Simulation summary

AgSrGe<sub>3</sub> (I4mm, no. 107) / SOGGA / lowest zone-centre optic mode frequency (negative when imaginary) 71.83 cm⁻¹
4H-SiC, +1.5% biaxial strain in the (10-10) plane / AM05 / V/N 10.7 Å3/atom [expt.: unstrained SiC (R3m): volume = 10.35 Å³/atom (diffraction)]
Ba5SSe4 (Immm) / HSE / theoretical VBM–CBM gap 2.89 eV
La4S2TeSeH4 (C2/m), +2.4% biaxial strain in the (001) plane / optB88-vdW / theoretical direct gap E<sub>g</sub>,dir 2.081 eV
BiZn<sub>4</sub>CsAs<sub>2</sub> (P4/mmm, no. 123) / HISS (remark: doubtful) / theoretical VBM–CBM gap 0.35 eV
Hg2MgSTe2 (Cm) / r²SCAN / mass per unit volume 6.301 g cm⁻³ / average nearest-neighbour interatomic distance 2.612 angstrom / cell parameter a 14.75 angstrom / lattice parameter b 4.491 angstrom / c 6.242 angstrom / conventional unit cell angle β 114.8 °
AlBN<sub>2</sub> (P-4m2, no. 115) / PBEsol on HSE06 bands + SOC / electron mobility (directional average, 300 K) 462.5 cm2/V·s / 300 K electron mobility parallel to the basal plane 465.4 cm2/V·s / electron mobility parallel to c at 300 K 456.7 cm2/V·s / electron mobility μ<sub>e</sub> in the loading direction at T = 300 K 465.4 cm2/V·s / mean electron mobility transverse to the applied stress at 300 K 461.1 cm2/V·s
SnCu<sub>2</sub> (P4/nmm, no. 129) / HSE / V/N 16.0 Å3/atom
AlSeF (C2/m) / HSE06+D3(BJ) / theoretical VBM–CBM gap 4.44 eV
Ta3MoW4 (Cmmm) / PET-MAD-S 1.6 (machine-learned potential) / V/N 16.6 Å3/atom
VTaGe (Fmmm, no. 69) / GGA-PBEsol / bulk modulus B<sub>0</sub> 191 GPa
stannite CdCu<sub>2</sub>SiTe<sub>4</sub>, +3% biaxial strain in the (110) plane / r²SCAN / cell parameter a 6.178 angstrom / c 12.21 angstrom / mass per unit volume 5.550 g cm⁻³ / average nearest-neighbour interatomic distance 2.620 angstrom / shortest center-to-vertex distance in the Cu coordination polyhedron 2.601 angstrom / maximum first-shell bond length around copper 2.625 angstrom [expt.: unstrained CdCu2SiTe4 (tetragonal, I-42m): a = 6.073 Å, density = 5.8811 g/cm³ (calculated from X-ray cell)]
SrCa3Te4 (Cmmm) / vdW-DF-cx / E<sub>form</sub> -1.72 eV/atom
CaMgS2 (P4/mmm), +2.4% biaxial strain in the (001) plane / PET-MAD-S 1.6 (machine-learned potential) / strain-induced change in total energy 10.67 meV/atom / avg. in-plane stress (+ = tension) 3.256 GPa
SnAgF<sub>6</sub> (P-1, no. 2), +3% biaxial strain in the (001) plane / GGA-PBEsol / theoretical VBM–CBM gap 0.00 eV
GaYO<sub>2</sub>S (P4mm, no. 99) / HSE / cell parameter a 3.718 angstrom / c 5.562 angstrom / mass per unit volume 4.808 g cm⁻³ / average nearest-neighbour interatomic distance 2.089 angstrom / average distance from Ga to its 4 nearest neighbors 1.979 angstrom
Lu<sub>3</sub>Sb<sub>2</sub>S (P-3m1, no. 164), on the lattice of Sc3Sb2S / r²SCAN / average nearest-neighbour interatomic distance 2.801 angstrom / average distance from the Lu site to its 6 nearest neighbors 2.834 angstrom
AlNi<sub>2</sub>Mo (P4/mmm, no. 123) / vdW-DF-C09 / density of states N(E) averaged over approximately E<sub>F</sub> ± 0.2 eV 0.855 states/eV per atom / average Fermi velocity 3.460 10⁵ m/s
HgSb<sub>2</sub>Te<sub>2</sub>Cl<sub>2</sub> (C2/m, no. 12) / GGA-PBEsol / V/N 29.1 Å3/atom
Cd<sub>2</sub>MgSSe<sub>2</sub> (P3m1, no. 156) / GGA-PBEsol / theoretical direct gap E<sub>g</sub>,dir 0.801 eV
ZrAuCsF<sub>6</sub> (C2, no. 5), on the lattice of CsInZrF6 / GGA-PBEsol / lowest zone-centre optic mode frequency (negative when imaginary) -154.3 cm⁻¹ / average electronic part of the relative permittivity 2.225 / static refractive index n(0) averaged over directions 1.492
In<sub>4</sub>TlI<sub>2</sub>Br<sub>3</sub> (Imm2, no. 44) / DFT-LDA / V/N 34.9 Å3/atom
SiSO (I2<sub>1</sub>2<sub>1</sub>2<sub>1</sub>, no. 24) / HSE06+BSE / binding energy E<sub>b</sub> of the lowest-energy direct exciton 0.701 eV / BSE refractive index at 589 nm 2.045
Ga<sub>2</sub>Lu<sub>2</sub>La (I4/mmm, no. 139) / PET-OMat-S (machine-learned potential) / E<sub>form</sub> -0.43 eV/atom